{"compound": "GeS", "space_group": "P63mc", "method": "r2SCAN+rVV10", "electron density of states mass [m_e]": 1.5, "effective density of conduction states at 300 K [per cm³]": 4.6e+19, "distance to the next conduction band [eV]": 1.23, "hole mass [m_e]": 0.51, "hole density of states mass [m_e]": 1.4, "effective density of valence states at 300 K [per cm³]": 4.3e+19, "lab value": "GeS (orthorhombic layered, Pnma): hole mass 2.44 m_e (along c, 77 K, ARPES)"}
{"compound": "MnO8Os2", "space_group": "P-1, triclinic", "method": "r2SCAN+rVV10", "electron density of states mass [m_e]": 3.5, "effective density of conduction states at 300 K [per cm³]": 1.6e+20, "distance to the next conduction band of its spin [eV]": 0.20, "hole mass [m_e]": 0.75, "hole density of states mass [m_e]": 1.1, "effective density of valence states at 300 K [per cm³]": 2.7e+19}
{"compound": "MgGaBr3", "space_group": "Pnma", "method": "r2SCAN+rVV10", "electron density of states mass [m_e]": 1.8, "effective density of conduction states at 300 K [per cm³]": 6.1e+19, "distance to the next conduction band [eV]": 0.00, "hole mass [m_e]": 1.5, "hole density of states mass [m_e]": 2.1, "effective density of valence states at 300 K [per cm³]": 7.9e+19}
{"compound": "CeLaO2Se", "space_group": "P3m1, trigonal", "method": "r2SCAN", "electron density of states mass [m_e]": 2.0, "effective density of conduction states at 300 K [per cm³]": 7.3e+19, "distance to the next conduction band of its spin [eV]": 0.35, "distance to the conduction bottom of the other spin [eV]": 0.25, "hole mass [m_e]": 38, "hole density of states mass [m_e]": 15}
{"compound": "NaAlSbH", "space_group": "R-3m", "method": "r2SCAN", "electron density of states mass [m_e]": 1.3, "effective density of conduction states at 300 K [per cm³]": 3.5e+19, "distance to the next conduction band [eV]": 0.10, "hole mass [m_e]": 0.52, "hole density of states mass [m_e]": 1.9, "effective density of valence states at 300 K [per cm³]": 6.7e+19}
{"compound": "C10H10BrF6N2P", "space_group": "P2_1/c, monoclinic", "method": "r2SCAN+rVV10", "electron density of states mass [m_e]": 1.9, "effective density of conduction states at 300 K [per cm³]": 6.7e+19, "distance to the next conduction band [eV]": 0.08, "hole mass [m_e]": 1.9, "hole density of states mass [m_e]": 8.2, "effective density of valence states at 300 K [per cm³]": 5.9e+20}
{"compound": "CaZr(PO4)2", "space_group": "Pnma", "method": "r2SCAN", "electron density of states mass [m_e]": 16, "effective density of conduction states at 300 K [per cm³]": 1.6e+21, "distance to the next conduction band [eV]": 0.00, "hole mass [m_e]": 3.1, "hole density of states mass [m_e]": 5.3, "effective density of valence states at 300 K [per cm³]": 3e+20}
{"compound": "IPaS4", "space_group": "P2_1/m, monoclinic", "method": "r2SCAN+rVV10", "electron density of states mass [m_e]": 9.7, "effective density of conduction states at 300 K [per cm³]": 7.6e+20, "distance to the next conduction band [eV]": 0.00, "hole mass [m_e]": 1.5, "hole density of states mass [m_e]": 2.7, "effective density of valence states at 300 K [per cm³]": 1.1e+20}
{"compound": "C6H6O4", "space_group": "P2_1/m, monoclinic", "method": "r2SCAN+rVV10", "electron density of states mass [m_e]": 6.4, "effective density of conduction states at 300 K [per cm³]": 4e+20, "distance to the next conduction band [eV]": 0.02, "hole mass [m_e]": 2.4, "hole density of states mass [m_e]": 3.6, "effective density of valence states at 300 K [per cm³]": 1.7e+20}
{"compound": "CrO6Pb2U", "space_group": "C2/m, monoclinic", "method": "r2SCAN+U", "electron density of states mass [m_e]": 0.36, "effective density of conduction states at 300 K [per cm³]": 5.4e+18, "distance to the next conduction band of its spin [eV]": 0.64, "hole mass [m_e]": 19, "hole density of states mass [m_e]": 11, "effective density of valence states at 300 K [per cm³]": 9.7e+20}
{"compound": "AgKNa2O2", "space_group": "Pnnm, orthorhombic", "method": "r2SCAN", "electron density of states mass [m_e]": 1.0, "effective density of conduction states at 300 K [per cm³]": 2.6e+19, "distance to the next conduction band [eV]": 0.87, "hole mass [m_e]": 7.3, "hole density of states mass [m_e]": 12, "effective density of valence states at 300 K [per cm³]": 1e+21}
{"compound": "AgCrF7", "space_group": "Pnma, orthorhombic", "method": "r2SCAN", "electron density of states mass [m_e]": 18, "effective density of conduction states at 300 K [per cm³]": 2e+21, "distance to the next conduction band of its spin [eV]": 0.00, "hole mass [m_e]": 9.7, "hole density of states mass [m_e]": 18, "effective density of valence states at 300 K [per cm³]": 1.8e+21}
{"compound": "Li3PuSc2Te6", "space_group": "C2/m, monoclinic", "method": "r2SCAN+rVV10", "electron density of states mass [m_e]": 9.7, "effective density of conduction states at 300 K [per cm³]": 7.6e+20, "distance to the next conduction band of its spin [eV]": 0.01, "hole mass [m_e]": 0.53, "hole density of states mass [m_e]": 0.72, "effective density of valence states at 300 K [per cm³]": 1.5e+19}
{"compound": "B2BaO5Zn", "space_group": "C2, monoclinic", "method": "r2SCAN", "electron density of states mass [m_e]": 0.52, "effective density of conduction states at 300 K [per cm³]": 9.5e+18, "distance to the next conduction band [eV]": 1.90, "hole mass [m_e]": 3.6, "hole density of states mass [m_e]": 7.5, "effective density of valence states at 300 K [per cm³]": 5.1e+20}
{"compound": "AgAlSeTe", "space_group": "Cc, monoclinic", "method": "r2SCAN+rVV10", "electron density of states mass [m_e]": 0.15, "effective density of conduction states at 300 K [per cm³]": 1.5e+18, "distance to the next conduction band [eV]": 0.65, "hole mass [m_e]": 0.59, "hole density of states mass [m_e]": 0.67, "effective density of valence states at 300 K [per cm³]": 1.4e+19}
{"compound": "Ba3CaMo2O9", "space_group": "C2, monoclinic", "method": "r2SCAN+U", "electron density of states mass [m_e]": 4.5, "effective density of conduction states at 300 K [per cm³]": 2.4e+20, "distance to the next conduction band of its spin [eV]": 0.33, "hole mass [m_e]": 3.5, "hole density of states mass [m_e]": 3.0, "effective density of valence states at 300 K [per cm³]": 1.3e+20}
{"compound": "Li2PbBeO4", "space_group": "I-4", "method": "r2SCAN", "electron density of states mass [m_e]": 0.47, "effective density of conduction states at 300 K [per cm³]": 8.2e+18, "distance to the next conduction band [eV]": 4.64, "hole mass [m_e]": 2.9, "hole density of states mass [m_e]": 5.9, "effective density of valence states at 300 K [per cm³]": 3.6e+20}
{"compound": "K3PrPm2O6", "space_group": "C2/m", "method": "r2SCAN", "electron density of states mass [m_e]": 1.5, "effective density of conduction states at 300 K [per cm³]": 4.7e+19, "distance to the next conduction band [eV]": 0.63, "hole mass [m_e]": 3.1, "hole density of states mass [m_e]": 6.2, "effective density of valence states at 300 K [per cm³]": 3.9e+20}
{"compound": "C16H30N4O2S2", "space_group": "P-1, triclinic", "method": "r2SCAN+rVV10", "electron density of states mass [m_e]": 3.4, "effective density of conduction states at 300 K [per cm³]": 1.6e+20, "distance to the next conduction band [eV]": 0.02, "hole mass [m_e]": 11, "hole density of states mass [m_e]": 12, "effective density of valence states at 300 K [per cm³]": 1.1e+21}
{"compound": "AlAs3NaSr2", "space_group": "C2/m, monoclinic", "method": "r2SCAN+rVV10", "electron density of states mass [m_e]": 1.0, "effective density of conduction states at 300 K [per cm³]": 2.6e+19, "distance to the next conduction band [eV]": 1.23, "hole mass [m_e]": 0.52, "hole density of states mass [m_e]": 0.96, "effective density of valence states at 300 K [per cm³]": 2.4e+19}
{"compound": "K4Er3TmTe8", "space_group": "R-3m", "method": "r2SCAN+rVV10", "electron density of states mass [m_e]": 1.3, "effective density of conduction states at 300 K [per cm³]": 3.5e+19, "distance to the next conduction band [eV]": 0.00, "hole mass [m_e]": 0.50, "hole density of states mass [m_e]": 1.0, "effective density of valence states at 300 K [per cm³]": 2.5e+19}
{"compound": "Br6LiTl2V", "space_group": "P-1, triclinic", "method": "r2SCAN+U+rVV10", "electron density of states mass [m_e]": 6.7, "effective density of conduction states at 300 K [per cm³]": 4.3e+20, "distance to the next conduction band of its spin [eV]": 1.15, "hole mass [m_e]": 4.4, "hole density of states mass [m_e]": 6.3, "effective density of valence states at 300 K [per cm³]": 3.9e+20}
{"compound": "BBO", "space_group": "Imma, orthorhombic", "method": "r2SCAN", "electron density of states mass [m_e]": 1.5, "effective density of conduction states at 300 K [per cm³]": 4.4e+19, "distance to the next conduction band [eV]": 0.67, "hole mass [m_e]": 2.2, "hole density of states mass [m_e]": 3.2, "effective density of valence states at 300 K [per cm³]": 1.5e+20}
{"compound": "MoNaO6V", "space_group": "Cm, monoclinic", "method": "r2SCAN", "electron density of states mass [m_e]": 22, "effective density of conduction states at 300 K [per cm³]": 2.5e+21, "distance to the next conduction band [eV]": 0.23, "hole mass [m_e]": 6.6, "hole density of states mass [m_e]": 10, "effective density of valence states at 300 K [per cm³]": 8e+20}